Simulation summary

formula, symmetry, system, lab value, functional, remark, result
Ba12Sr3PTe14, Fmm2, -, -, r2SCAN+D4, "doubtful: the cells may be in different spin or electronic states, so their differences needn't come from the stated change", calculated maximum gap around the Fermi energy 1.737 eV
KCu2NbSe4, Pm, "As substituting for Se (next to 1 Cu and 1 Nb), 1 in 16", -, PBE0, doubtful, calculated maximum gap around the Fermi energy 1.698 eV
HInO2, P2_13, -, "HInO2 (Pmn21): optical gap = 3.7 eV (at an unstated temperature, by diffuse reflectance, on a powder)", HISS, -, calculated maximum gap around the Fermi energy 4.592 eV; calculated occupied-unoccupied gap 4.592 eV
Hg5ZnTe6, P3m1, "neutral Hg vacancy (site 5 of 5), supercell size: 48 atoms", -, Hartree-Fock, "doubtful: the run may have ended in a false, metastable or unconverged electronic or spin state", calculated maximum gap around the Fermi energy 3.281 eV; calculated occupied-unoccupied gap 0.000 eV
ZrTi2GeO8, Cmm2, "neutral Ti vacancy (site 1 of 2), supercell size: 48 atoms", -, HSE12s, doubtful, calculated maximum gap around the Fermi energy 1.928 eV
BiGaSe3, P-1, -, -, HSE12s, -, calculated maximum gap around the Fermi energy 0.940 eV; calculated occupied-unoccupied gap 0.940 eV
Ba2ZrTiN4, P4mm, "neutral Ba vacancy (14-fold site), supercell size: 32 atoms", -, DFT-HSE06, "doubtful: the moment doesn't fit the electron count, so bands are partly filled on this k-mesh", calculated maximum gap around the Fermi energy 1.634 eV; calculated occupied-unoccupied gap 0.000 eV; total spin moment per cell 0.998 μ_B; maximum spin magnetic moment on a single atom 0.108 μ_B
21R-carborundum, R3m, "Sn-for-Si substitution (site 1 of 7), doped with 3.57% tin", "undoped SiC (21R, R3m): band gap = 2.86 eV (exciton energy gap, at 4.2 or 6 K)", DFT-r2SCAN, -, calculated maximum gap around the Fermi energy 2.065 eV; calculated occupied-unoccupied gap 2.065 eV
TaVO5, Pmc21, "neutral V-on-Ta antisite, 28-atom cell", -, DFT-HSE06, -, calculated maximum gap around the Fermi energy 2.665 eV; calculated occupied-unoccupied gap 2.665 eV
Ga2Al4As5Sb, R3, "Be substituting for Al (next to 4 As), 1 in 16", -, DFT-HSE06, -, calculated maximum gap around the Fermi energy 1.451 eV; calculated occupied-unoccupied gap 0.000 eV
ScAlN2, P3m1, "Ge-for-Al substitution (site 1 of 2), 1 of 8 replaced", -, B3PW91, -, calculated maximum gap around the Fermi energy 3.961 eV; calculated occupied-unoccupied gap 0.000 eV
N2H3I3, P2_1/m, -, -, HSE06+D3, -, calculated maximum gap around the Fermi energy 1.733 eV; calculated occupied-unoccupied gap 1.733 eV
Zn2Sn2NAs3, C2, -, -, DFT-HSE06, -, calculated maximum gap around the Fermi energy 0.359 eV; calculated occupied-unoccupied gap 0.359 eV
RbLiCd3O4, Cm, "neutral Li-on-Cd antisite (site 3 of 3), supercell size: 27 atoms", -, PBEsol+D3, -, calculated maximum gap around the Fermi energy 1.010 eV; calculated occupied-unoccupied gap 0.000 eV
SiSe2, C2/m, "Te substituting for Se, 1 in 24", undoped SiSe2 (phase not stated): band gap = 2.4 eV, rVV10, doubtful: it relaxed to a cell whose proportions differ from the given one's by over 8%, calculated maximum gap around the Fermi energy 1.185 eV; calculated occupied-unoccupied gap 1.185 eV
geikielite (MgTiO3), R-3, "Sr substituting for Mg, 1 in 14", undoped MgTiO3 (R-3): band gap = 3.7 eV (298 K), DFT-HSE06, -, calculated maximum gap around the Fermi energy 5.258 eV; calculated occupied-unoccupied gap 5.258 eV
CaMn2NAs, Cmcm, "neutral Ca interstitial, supercell size: 30 atoms", -, DFT-HSE06, -, calculated maximum gap around the Fermi energy 0.988 eV; calculated occupied-unoccupied gap 0.143 eV; total spin moment per cell 0.000 μ_B; maximum spin magnetic moment on a single atom 4.036 μ_B
In4Al3As7, Imm2, "Ge substituting for As (next to 3 Al and 1 In), 1 in 14", -, DFT-HSE06, -, calculated maximum gap around the Fermi energy 0.955 eV; calculated occupied-unoccupied gap 0.000 eV
Ga2Al2As3Sb, Cm, "neutral Ga vacancy (site 1 of 4), supercell size: 48 atoms", -, DFT-r2SCAN, "doubtful: the moment doesn't fit the electron count, so bands are partly filled on this k-mesh", calculated maximum gap around the Fermi energy 0.358 eV; calculated occupied-unoccupied gap 0.000 eV
Mg3N2, Ia-3, "Sr substituting for Mg, 1 in 24", "undoped Mg3N2 (anti-bixbyite, Ia-3): band gap = 2.8 eV", DFT-PBEsol, -, calculated maximum gap around the Fermi energy 1.185 eV; calculated occupied-unoccupied gap 1.185 eV
CsLa2CuSe4, Cmcm, "P-for-Se substitution (next to 1 Cu), 1 of 16 replaced", -, DFT (LDA), -, calculated maximum gap around the Fermi energy 0.753 eV; calculated occupied-unoccupied gap 0.000 eV
orthorhombic yttrium indate, -, "Ti-for-In substitution, 1 of 8 replaced", "undoped YInO3 (P63cm): band gap = 3.8 eV (powder, diffuse reflectance edge)", DFT-HSE06, -, calculated maximum gap around the Fermi energy 2.786 eV; calculated occupied-unoccupied gap 1.766 eV; total spin moment per cell 1 μ_B; maximum spin magnetic moment on a single atom 0.744 μ_B
rhombohedral LaAlO3, R-3c, "Re substituting for Al, 1 in 8", "undoped LaAlO3 (perovskite, R-3c): band gap = 5.6 eV", DD-r2SCANH, doubtful, calculated maximum gap around the Fermi energy 2.935 eV
In2Ga3Al2Sb7, Imm2, -, -, DFT-HSE06, -, calculated maximum gap around the Fermi energy 0.816 eV; calculated occupied-unoccupied gap 0.816 eV
cubic perovskite strontium metasilicate, -, "Ti-for-Sr substitution, 1 of 8 replaced", -, DFT-HSE06, doubtful, calculated maximum gap around the Fermi energy 2.922 eV; calculated occupied-unoccupied gap 2.030 eV; total spin moment per cell 2 μ_B; maximum spin magnetic moment on a single atom 1.702 μ_B
germanium-III, -, -, -, DFT-HSE06, -, calculated maximum gap around the Fermi energy 0.982 eV; calculated occupied-unoccupied gap 0.982 eV
Ga3Al2P3Sb2, Cm, -, -, PBE0, -, calculated maximum gap around the Fermi energy 1.647 eV; calculated occupied-unoccupied gap 1.647 eV
BaPdI4O12, P1, -, band gap = 1.97 eV (UV-vis diffuse reflectance), TASK, -, calculated maximum gap around the Fermi energy 2.449 eV; calculated occupied-unoccupied gap 2.449 eV
Ga2Se2Te, I4_1md, -, -, r2SCAN+D4, -, calculated maximum gap around the Fermi energy 2.073 eV; calculated occupied-unoccupied gap 2.073 eV
CsBeCl3, C2/m, "I-for-Cl substitution (3-fold site), 1 of 18 replaced", -, Hartree-Fock, -, calculated maximum gap around the Fermi energy 12.17 eV; calculated occupied-unoccupied gap 12.17 eV
Al3B2P5, R3m, "neutral B vacancy (site 2 of 2), supercell size: 30 atoms", -, DFT-HSE06, "doubtful: a hybrid seldom loses a moment, so this one has probably kept a false state from its start", calculated maximum gap around the Fermi energy 1.136 eV; calculated occupied-unoccupied gap 0.000 eV; total spin moment per cell 0.000 μ_B; maximum spin magnetic moment on a single atom 0.002 μ_B
MnSnS4, -, "neutral Mn vacancy in a sheet, supercell size: 36 atoms", -, DFT-HSE06, -, calculated maximum gap around the Fermi energy 0.534 eV; calculated occupied-unoccupied gap 0.534 eV; total spin moment per cell 11 μ_B; maximum spin magnetic moment on a single atom 3.526 μ_B